Calculated properties

DFT-PBE predicts that Cd4SSeTe2 (P3m1) (P3m1 order with 20% unlike pairs) has a lattice constant a of 4.487 Å, a lattice constant c of 14.66 Å, a density of 5.300 g/cm³ and a mean distance to the nearest neighbour of 2.708 Å.

DFT-PBEsol gives In₂GaAl₃P₆ (P-4m2, No. 115) ((110) in-plane biaxial strain of -2%) a lattice constant a of 3.958 Å, a lattice constant c of 16.47 Å, a density of 3.648 g/cm³, a mean distance to the nearest neighbour of 2.385 Å, a shortest distance from Ga to its first shell of neighbours of 2.371 Å and a longest distance from Ga to its first shell of neighbours of 2.371 Å.

DFT-PBE gives BeCo₂O₃ (Imm2, No. 44) ((001) in-plane biaxial strain of -3%) a lattice constant a of 2.849 Å, a lattice constant b of 8.819 Å, a lattice constant c of 4.547 Å, a density of 5.084 g/cm³, a mean distance to the nearest neighbour of 1.737 Å and a shortest distance from O to its first shell of neighbours of 1.635 Å.

DFT-PBE gives CoNiGeSi (Pmn2₁, No. 31) ((001) in-plane biaxial strain of -1.2%) a lattice constant a of 3.209 Å, a lattice constant b of 5.259 Å, a lattice constant c of 5.947 Å, a density of 7.225 g/cm³, a mean distance to the nearest neighbour of 2.299 Å and a strain normal to the (001) plane of 1.189 %.

DFT-PBEsol gives ordered Sn₀.₃₇₅Si₀.₆₂₅ (P-43m, No. 215) (under uniaxial strain of -2.4% in the [111] direction) a lattice constant a of 5.822 Å, a density of 4.180 g/cm³, a mean distance to the nearest neighbour of 2.447 Å, a shortest distance from Si to its first shell of neighbours of 2.368 Å, a longest distance from Si to its first shell of neighbours of 2.576 Å and a mean transverse strain of 0.507 %.

DFT-PBEsol gives thortveitite-type In2Ge2O7 (C2/m) (-1% uniaxial strain along [010]) a lattice constant a of 6.680 Å, a lattice constant b of 8.780 Å, a lattice constant c of 4.974 Å, a density of 5.663 g/cm³, a mean distance to the nearest neighbour of 1.821 Å and a shortest distance from In to its first shell of neighbours of 2.122 Å. Experiment gives In2Ge2O7 (C2/m) a = 6.647, b = 8.773, c = 4.918 Å (300 K, X-ray diffraction, on the paper's own axes).

DFT-PBEsol gives ordered Hf₀.₄Zr₀.₆O₂ (I4/mmm, No. 139) a lattice constant a of 3.569 Å, a lattice constant c of 25.24 Å, a density of 8.164 g/cm³, a mean distance to the nearest neighbour of 2.182 Å, a shortest distance from Hf to its first shell of neighbours of 2.179 Å and a longest distance from Hf to its first shell of neighbours of 2.179 Å.

DFT-PBEsol predicts that an isolated sheet of WTeSe has a lattice constant a of 3.334 Å, a lattice constant b of 6.053 Å, a mean distance to the nearest neighbour of 2.604 Å and a height between the outermost atoms of 3.961 Å.

DFT-r2SCAN gives Ta₅NbN₆ (Cm, No. 8) (at 20 GPa) a lattice constant a of 10.23 Å, a lattice constant b of 5.729 Å, a lattice constant c of 5.114 Å, a density of 13.85 g/cm³, a mean distance to the nearest neighbour of 2.051 Å and a shortest distance from Nb to its first shell of neighbours of 2.134 Å.

DFT-PBEsol gives ordered Mg₀.₂₅Zn₀.₇₅O (P3m1, No. 156) (under uniaxial strain of -2% in the [0001] direction) a lattice constant a of 3.273 Å, a lattice constant c of 10.16 Å, a density of 5.013 g/cm³, a mean distance to the nearest neighbour of 1.970 Å, a shortest distance from O to its first shell of neighbours of 1.961 Å and a longest distance from O to its first shell of neighbours of 1.986 Å.

DFT-PBEsol gives ordered Sn₀.₅Ge₀.₂₅Si₀.₂₅ (P-4m2, No. 115) (at 6 GPa) a lattice constant a of 4.162 Å, a lattice constant c of 5.868 Å, a density of 5.524 g/cm³, a mean distance to the nearest neighbour of 2.539 Å, a shortest distance from Sn to its first shell of neighbours of 2.531 Å and a longest distance from Sn to its first shell of neighbours of 2.561 Å.

DFT-PBEsol gives LaLuO₃ (P2₁/m, No. 11) a lattice constant a of 5.798 Å, a lattice constant b of 3.729 Å, a lattice constant c of 6.566 Å, a density of 8.467 g/cm³, a mean distance to the nearest neighbour of 2.238 Å and a β of the conventional cell of 90.70 °.

DFT-PBEsol gives BaSrTi₂O₆ (P4/mmm, No. 123) (under uniaxial strain of +3% in the [001] direction) a lattice constant a of 3.914 Å, a lattice constant c of 8.114 Å, a density of 5.566 g/cm³, a mean distance to the nearest neighbour of 2.134 Å, a shortest distance from Ba to its first shell of neighbours of 2.768 Å and a longest distance from Ba to its first shell of neighbours of 2.869 Å.

DFT (LDA) gives Sr₂HfSnO₆ (P4/mmm, No. 123) (at 9 GPa) a lattice constant a of 5.625 Å, a lattice constant c of 4.000 Å, a density of 7.458 g/cm³, a mean distance to the nearest neighbour of 2.154 Å, a shortest distance from O to its first shell of neighbours of 1.984 Å and a longest distance from O to its first shell of neighbours of 2.000 Å.

DFT (LDA) gives beta-quartz SiO₂ a lattice constant a of 5.055 Å, a lattice constant c of 5.544 Å, a density of 2.439 g/cm³ and a mean distance to the nearest neighbour of 1.608 Å. As measured, it has a = 4.999, c = 5.457 Å (β-quartz (high temperature), high-temperature phase) and a density of 2.52 g/cm³ (high quartz, theoretical density, high-temperature phase).

DFT-r2SCAN predicts that Hf₆CN₅ (C2/m, No. 12) (under uniaxial strain of -1.6% in the [100] direction) has a lattice constant a of 13.77 Å, a lattice constant b of 3.213 Å, a lattice constant c of 6.414 Å, a density of 13.84 g/cm³, a mean distance to the nearest neighbour of 2.226 Å and a shortest distance from Hf to its first shell of neighbours of 2.204 Å.

DFT-r2SCAN gives HfWO5 (Pm) a lattice constant a of 3.882 Å, a lattice constant b of 3.780 Å, a lattice constant c of 6.530 Å, a density of 7.740 g/cm³, a mean distance to the nearest neighbour of 1.887 Å and a β of the conventional cell of 97.94 °.

DFT-PBE predicts that ordered Ge₀.₅Sn₀.₅O₂ (P-3m1, No. 164) (at 2 GPa) has a lattice constant a of 5.866 Å, a lattice constant c of 9.939 Å, a density of 2.863 g/cm³, a mean distance to the nearest neighbour of 1.805 Å and a mean distance from the Sn site to its 4 nearest neighbours of 1.886 Å.

DFT-PBEsol gives Pt₃In₂ (P6₃/mmc, No. 194) a lattice constant a of 5.583 Å, a lattice constant c of 13.73 Å, a density of 14.61 g/cm³, a mean distance to the nearest neighbour of 2.743 Å, a shortest distance from In to its first shell of neighbours of 2.730 Å and a longest distance from In to its first shell of neighbours of 2.884 Å. In experiments on it, a = 5.576, c = 13.692 Å (hexagonal Pt3Tl2 type, 300 K, x-ray powder diffraction).

DFT (LDA) gives CrCl₂ (Pnn2, No. 34) a lattice constant a of 5.664 Å, a lattice constant b of 6.055 Å, a lattice constant c of 3.349 Å, a density of 3.554 g/cm³ and a mean distance to the nearest neighbour of 2.326 Å. Experimentally, CrCl2 (Pnnm) has a density of 2878 kg/m³, or 2.878 g/cm³ (298 K).

DFT-r2SCAN gives ordered Ti₀.₅Zr₀.₅O₂ (R-3m, No. 166) (at 10 GPa) a lattice constant a of 3.491 Å, a lattice constant c of 33.36 Å, a density of 5.746 g/cm³ and a mean distance to the nearest neighbour of 2.058 Å. When Ti0.5Zr0.5O2 (orthorhombic, Pbcn) at ambient pressure is measured, the density is 5.15 g/cm³ (theoretical density from unit cell).

PBE+D3(BJ) gives In₄TeSe₂S (R3m, No. 160) ((0001) in-plane biaxial strain of -0.75%) a lattice constant a of 4.043 Å, a lattice constant c of 50.11 Å, a density of 5.455 g/cm³, a mean distance to the nearest neighbour of 2.675 Å, a shortest distance from Se to its first shell of neighbours of 2.660 Å and a longest distance from Se to its first shell of neighbours of 2.667 Å.

DFT-PBE gives zircon-type LuVO₄ (I4₁/amd, No. 141) a lattice constant a of 7.093 Å, a lattice constant c of 6.256 Å, a density of 6.119 g/cm³, a mean distance to the nearest neighbour of 1.810 Å, a shortest distance from O to its first shell of neighbours of 1.718 Å and a longest distance from O to its first shell of neighbours of 1.718 Å. Experiment gives LuVO4 (I41/amd) a = 7.023, c = 6.231 Å (zircon, 298 K, powder XRD Rietveld) and a density of 6.266 g/cm³ (zircon-type, single crystal, 296 K, X-ray density, single-crystal X-ray diffraction).

PBE+D3(BJ) predicts that sulphotsumoite (Bi₃Te₂S) has a lattice constant a of 4.318 Å, a lattice constant c of 23.24 Å, a density of 8.089 g/cm³ and a mean distance to the nearest neighbour of 2.992 Å. As measured, it has a = 4.316, c = 23.43 Å (sulphotsumoite) and a density of 8.03 g/cm³ (sulphotsumoite, from X-ray cell).

DFT-r2SCAN predicts that Ce₂GaSb₄As (I4mm, No. 107) ((001) in-plane biaxial strain of -1.2%) has a lattice constant a of 4.377 Å, a lattice constant c of 20.50 Å, a density of 7.712 g/cm³, a mean distance to the nearest neighbour of 3.098 Å, a shortest distance from As to its first shell of neighbours of 3.096 Å and a longest distance from As to its first shell of neighbours of 3.503 Å.

DFT (LDA) predicts that Ba₂YGaTe₅ (Cmc2₁, No. 36) (under uniaxial strain of -2.4% in the [001] direction) has a lattice constant a of 4.447 Å, a lattice constant b of 20.05 Å, a lattice constant c of 13.41 Å, a density of 5.951 g/cm³, a mean distance to the nearest neighbour of 2.905 Å and a shortest distance from Ga to its first shell of neighbours of 2.575 Å. In experiments on Ba2YGaTe5 (Cmc21), a = 4.441, b = 20.035, c = 14.053 Å (153 K, diffraction, on the paper's own axes).

DFT (LDA) gives B1 AgCl a lattice constant a of 5.359 Å, a density of 6.187 g/cm³, a mean distance to the nearest neighbour of 2.679 Å, a shortest distance from Ag to its first shell of neighbours of 2.679 Å and a longest distance from Ag to its first shell of neighbours of 2.679 Å. Measurements on AgCl (Fm-3m) find a = 5.547 Å (sodium chloride structure) and a density of 5.56 g/cm³ (cerargyrite, given as specific gravity).

DFT-PBE predicts that ordered Si₂.₂₅Ge₀.₇₅N₄ (P1, No. 1) ((100) in-plane biaxial strain of -1%) has a lattice constant a of 5.774 Å, a lattice constant b of 7.844 Å, a lattice constant c of 7.864 Å, a density of 3.736 g/cm³, a mean distance to the nearest neighbour of 1.745 Å and a shortest distance from N to its first shell of neighbours of 1.717 Å.

DFT-PBEsol predicts that RuO₂ (P4₂/mnm, No. 136) ((001) in-plane biaxial strain of -2.4%) has a lattice constant a of 4.361 Å, a lattice constant c of 3.148 Å, a density of 7.381 g/cm³, a mean distance to the nearest neighbour of 1.904 Å, a shortest distance from O to its first shell of neighbours of 1.904 Å and a longest distance from O to its first shell of neighbours of 1.967 Å. As measured, unstrained RuO2 (C4 (rutile) type, P42/mnm) has a = 4.52, c = 3.12 Å. As measured, unstrained RuO2 (tetragonal, P42/mnm) has a density of 6.97 g/cm³ (relative density).

DFT-PBEsol gives Ru₂IrAg (Pmm2, No. 25) ((001) in-plane biaxial strain of +0.5%) a lattice constant a of 2.726 Å, a lattice constant b of 17.80 Å, a lattice constant c of 4.747 Å, a density of 14.48 g/cm³, a mean distance to the nearest neighbour of 2.639 Å and a shortest distance from Ru to its first shell of neighbours of 2.585 Å.

r2SCAN+D3(BJ) gives Mo4SSe7 (Pm) (+1.5% biaxial strain in the (001) plane) a lattice constant a of 5.772 Å, a lattice constant b of 3.334 Å, a lattice constant c of 12.86 Å, a density of 6.501 g/cm³, a mean distance to the nearest neighbour of 2.505 Å and a shortest distance from S to its first shell of neighbours of 2.415 Å.

DFT-PBEsol predicts that 14H-SiC (P3m1) (+1.6% biaxial strain in the (0001) plane) has a lattice constant a of 3.134 Å, a lattice constant c of 35.19 Å, a density of 3.115 g/cm³, a mean distance to the nearest neighbour of 1.896 Å, a shortest distance from Si to its first shell of neighbours of 1.894 Å and a longest distance from Si to its first shell of neighbours of 1.913 Å. Measurements on unstrained SiC (6H, P63mc) find a density of 3.21 g/cm³. Measurements on unstrained SiC (P3m1) find a = 3.08, c = 35.277 Å (diffraction).